DFT results

Calculations on the (100) surface of orthorhombic Si2CSn (Fmm2, orthorhombic) (thickness t = 5.5 Å) with vdW-DF2 yield an ionization potential of 5.04 eV. With r²SCAN, we obtain for the (001) surface of monoclinic Zn2WO4 (C2/c, monoclinic) (thickness t = 4.3 Å) (remark: doubtful: the cells may differ in a second way, such as a distortion that only some of them made, so their differences needn't come from the stated change) an ionization potential of 5.33 eV. Calculations on a (100) thin film of CuGa2AsTe2 (thickness t ≈ 10 Å (ordered-cell indices)) with r²SCAN yield an ionization potential of 4.11 eV. Calculations on the (010) surface of monoclinic Pb3SnSe4 (C2/m, monoclinic) (thickness t = 10.7 Å) with TASK yield an ionization potential of 4.11 eV. Calculations on the (100) surface of tetragonal RbNa2SbO4 (I-42m, tetragonal) (thickness t = 11.9 Å) with r²SCAN+D3(BJ)-ATM yield an ionization potential of 6.67 eV. Calculations on the (010) surface of monoclinic NaPSe3 (C2/m, monoclinic) (thickness t = 11.5 Å) with PBEsol yield an ionization potential of 4.39 eV. With MS1, we obtain for the (100) surface of orthorhombic Cu2SnS3 (Cmc2_1, orthorhombic) (thickness t = 17.0 Å) an ionization potential of 4.84 eV. As measured, Cu2SnS3 (Cc) has an ionisation energy of 5.18 eV (powder, photoemission yield spectroscopy). With r²SCAN, we obtain for the (100) surface of orthorhombic ordered Mg0.5Hg0.5S (Pna2_1, orthorhombic) (thickness t = 3.5 Å) an ionization potential of 6.05 eV. Calculations on S on the Se site (3-fold site) in a sheet of Bi2Se2Te (S doping level: 7.14%) with sX-LDA (remark: doubtful) yield an ionization potential of 6.00 eV. With r²SCAN, we obtain for Te on the S site (next to 3 Zr) in a sheet of ordered Hf0.25Zr0.75S2 (sublattice concentration 1/24) an ionization potential of 6.54 eV. Calculations on the (001) surface of monoclinic InHBr (C2/m, monoclinic) (thickness t = 13.4 Å) with TM yield an ionization potential of 5.18 eV. Calculations on Br substituting for Cl in a sheet of TaGaOCl4 (1 in 16) with PBEsol yield an ionization potential of 6.80 eV. Calculations on the (110) surface of triclinic Ag2PdCoF6 (P-1, triclinic) (thickness t = 12.8 Å) with HSEsol yield an ionization potential of 6.17 eV. With PBEsol, we obtain for the (010) surface of orthorhombic KNa2P (Pmmn, orthorhombic) (thickness t = 6.4 Å) an ionization potential of 2.70 eV. With HSE06, we obtain for a freestanding sheet of NiCuC4N4 (remark: doubtful: the run may have ended in a false, metastable or unconverged electronic or spin state) an ionization potential of 6.18 eV. Calculations on a freestanding sheet of monoclinic CaMnCl6 (C2, monoclinic) (1L) with rVV10 yield an ionization potential of 7.89 eV. With rev-vdW-DF2, we obtain for a freestanding sheet of monoclinic ordered PtS0.5SeTe0.5 (P2_1, monoclinic) (layer count 4) (remark: doubtful) an ionization potential of 5.69 eV. With HSE12s, we obtain for the (010) surface of double perovskite La2NiPtO6 (thickness t = 5.7 Å) an ionization potential of 6.38 eV. With HSE06, we obtain for the (10-11) surface of trigonal RaCa2As2 (P-3m1, trigonal) (thickness t = 11.2 Å) an ionization potential of 3.51 eV. With vdW-DF2, we obtain for the (001) surface of SrV2O6 (C2/c) (11.2 Å film) an ionization potential of 7.00 eV. Calculations on the (100) surface of tetragonal CdSnZn2Te4 (I-4, tetragonal) (thickness t = 9.8 Å) with LDA yield an ionization potential of 5.17 eV. With HSE06, we obtain for the (110) surface of monoclinic Lu2Zr2O7 (C2/m, monoclinic) (thickness t = 10.9 Å) an ionization potential of 7.54 eV. Calculations on the (11-20) surface of rhombohedral ordered In0.5Ga0.5O (R-3m, rhombohedral) (thickness t = 9.0 Å) with HSE06 yield an ionization potential of 4.35 eV. With LDA, we obtain for the (11-20) surface of LiLuTe2 (P-3m1) (6.3 Å film) an ionization potential of 5.30 eV. Calculations on the (100) surface of monoclinic BaSnNb2O8 (C2/m, monoclinic) (thickness t = 9.0 Å) with HSE06 yield an ionization potential of 6.95 eV. With TASK, we obtain for a freestanding sheet of rhombohedral H3OBr (R3m, rhombohedral) (layer count 3) (remark: doubtful) an ionization potential of 8.10 eV. Calculations on the (10-11) surface of trigonal CaZn2P2 (P-3m1, trigonal) (thickness t = 12.3 Å) with PBEsol yield an ionization potential of 4.80 eV. In experiments on CaZn2P2 (P-3m1), the ionisation energy is 5 eV (powder, photoelectron yield spectroscopy). Calculations on the (11-20) surface of K4ZnSb2 (R-3m) (14.8 Å film) with PBEsol yield an ionization potential of 3.08 eV. With PBEsol, we obtain for the (010) surface of Pb2HgS2I2 (C2/m) (11.1 Å film) an ionization potential of 5.69 eV. Calculations on the (010) surface of monoclinic ordered Cd0.75Zn0.25Se0.75Te0.25 (Cm, monoclinic) (thickness t = 4.3 Å) with r²SCAN yield an ionization potential of 6.07 eV. Calculations on the (001) surface of orthorhombic Ca2CdO3 (Immm, orthorhombic) (thickness t = 20.0 Å) with HSE06 yield an ionization potential of 4.08 eV. Calculations on the (100) surface of Ba2CdBi2 (Cmc21) (5.0 Å film) with r²SCAN+rVV10 yield an ionization potential of 2.72 eV.